According to HSE, CrRh2Ge [I4/mmm] has a calculated bandgap of 0.00 eV.
Experiment gives GaTe0.5Se0.5 (alloy, monoclinic, C2/m) a band gap of 1.8 eV (nanostructure, photoluminescence). At the GW (G0W0 from HSE06) level, Ga₂SeTe [Ima2, no. 46] ((001) plane strained biaxially by +3%, remaining dimensions unchanged) shows a calculated bandgap of 0.89 eV.